DFT results

compound; symmetry; case; method; remark; result; observed
Mo4Se5STe2; -; atomically thin sheet; r2SCAN; doubtful; E_vac − E_VBM 5.34 eV; -
CsCl-type AlRh; -; (110) slab, 6.4 Å film; PET-OMAD-S (machine-learned potential); -; surface formation energy 1.94 J m⁻²; -
BeLiAs; No. 129; (100) slab, 5.6 Å film; HSE06@PBE; -; theoretical smallest direct gap 1.345 eV; -
Janus PtSSe; No. 156; atomically thin sheet, 1 layer; LDA; doubtful; electron affinity 5.08 eV; -
AlGaInAs3; No. 156; Al_In×, 24-atom cell; RPBE; -; "theoretical largest energy gap near the Fermi level 0.261 eV; theoretical HOMO-LUMO energy gap ΔE_HL 0.261 eV"; -
Sn2Li7; No. 65; V_Li× (site 1 of 6), 36-atom cell, Sn-rich; r2SCAN; -; defect formation energy 0.27 eV; -
HfZrS2Se2; P3m1; -; PBE+D3(BJ); -; "lattice parameter a 3.676 Å; lattice parameter c 11.81 Å"; -
PbF4; No. 139; atomically thin sheet, 2 layers; r²SCAN+D3(BJ); -; theoretical smallest direct gap 3.068 eV; -
Zr3Ag3Sn2; P4mm; -; LDA; -; electronic density of states near the Fermi level (within about 0.4 eV) 0.463 states/eV per atom; -
FeB-type MnB; No. 62; -; PBEsol; -; "lattice parameter a 5.365 Å; cell parameter along the b axis 2.962 Å; lattice parameter c 4.072 Å; calculated density 6.749 g/cm3; average nearest-neighbor distance 1.969 Å; smallest interatomic separation 1.798 Å"; a = 5.56, b = 2.977, c = 4.145 Å (diffraction, on the paper's own axes), density 6.2 g/cm³ (288 K)
Sr4Se3S; Pm-3m; -; PET-OMAD-S+D3(BJ) (machine-learned potential); -; ΔH_f -2.18 eV per atom; -
NiAgAl2; R-3m; (11-20) surface, 4.2 Å film; PBEsol; -; surface formation energy 1.54 J m⁻²; -